First-principles data

With r²SCAN, we obtain for CsLiI2 (space group P4/nmm) (uniaxial strain ε = -1.5% along [001]) an average volume per atom of 42 Å3/atom. Calculations on Ge2Si (space group Imm2) with GGA-PBEsol yield an average volume per atom of 22 Å3/atom. Calculations on SbSeI (space group P63mc) with HSE06+D3(BJ) yield an average volume per atom of 31 Å3/atom. Measurements on SbSeI (Pnma) find a volume of 31.15 Å³/atom (diffraction). With r²SCAN, we obtain for M'-lutetium tantalate an average volume per atom of 12 Å3/atom. When it is measured, the volume is 11.92 Å³/atom (diffraction). With r²SCAN, we obtain for IrAl3 (space group P-3m1) an average volume per atom of 15 Å3/atom. Calculations on AgAl3 (space group Pmmm) with SG4 yield an average volume per atom of 16 Å3/atom. Calculations on Ge3Si5 (space group R3m) (+0.8% uniaxial strain along [0001]) with GGA-PBEsol yield an average volume per atom of 21 Å3/atom. Calculations on YSc2In3Te4S2 (space group C2) with HSE yield an average volume per atom of 29 Å3/atom. Calculations on WSi2C3 (space group Imm2) (uniaxial strain ε = +0.75% along [001]) with HSE yield an average volume per atom of 11 Å3/atom. With PET-OMat-S (machine-learned potential), we obtain for CsSbSe2 (space group R3m) an average volume per atom of 34 Å3/atom. Measurements on CsSbSe2 (P21/c) find a volume of 35.65 Å³/atom (diffraction). With rVV10, we obtain for ScFBrI (space group R3m) an average volume per atom of 24 Å3/atom. With GGA-PBEsol, we obtain for LiFeCl4 (space group Cmmm) (remark: doubtful: it relaxed to a cell whose proportions differ from the given one's by over 8%) an average volume per atom of 20 Å3/atom. Calculations on BaGa (space group R-3m) (+3% uniaxial strain along [11-20]) with HISS yield an average volume per atom of 41 Å3/atom. With r2SCAN+SOC, we obtain for PbHgTe2 (space group Pmn21) (at 1 GPa) an average volume per atom of 33 Å3/atom. With GFN1-xTB (tight binding), we obtain for Ga4AlN5 (space group I-4m2) (under an applied pressure of 8 GPa) an average volume per atom of 12 Å3/atom. With GGA-PBEsol, we obtain for In4As2NP (space group Cm) (uniaxial strain ε = +3% along [001]) an average volume per atom of 24 Å3/atom.